formula, symmetry, functional, result, experimental value
CoPd15Se32, #2, r²SCAN, max. atomic moment 2.27 μB; magnetisation μ0M 0.03 T, -
Ag2CdGeS4, #33, HSE, computed direct gap Eg^dir 2.02 eV; computed band gap including spin-orbit coupling 2.01 eV; D_calc 4.71 g cm⁻³; energy relative to competing phases -16 meV atom⁻¹, "band gap 2.32 eV (UV/vis/NIR diffuse reflectance), optical gap 2.32 eV (at an unstated temperature, by diffuse reflectance spectroscopy), density 4.827 g/cm³ (orthorhombic, Pna2_1, X-ray density)"
OsPdAl2, P4/mmm, r²SCAN, shear modulus 108 GPa; modulus of elasticity 276 GPa, -
LiCa3Sn3, C2/m, r²SCAN+rVV10, shear modulus 29 GPa; modulus of elasticity 69 GPa, -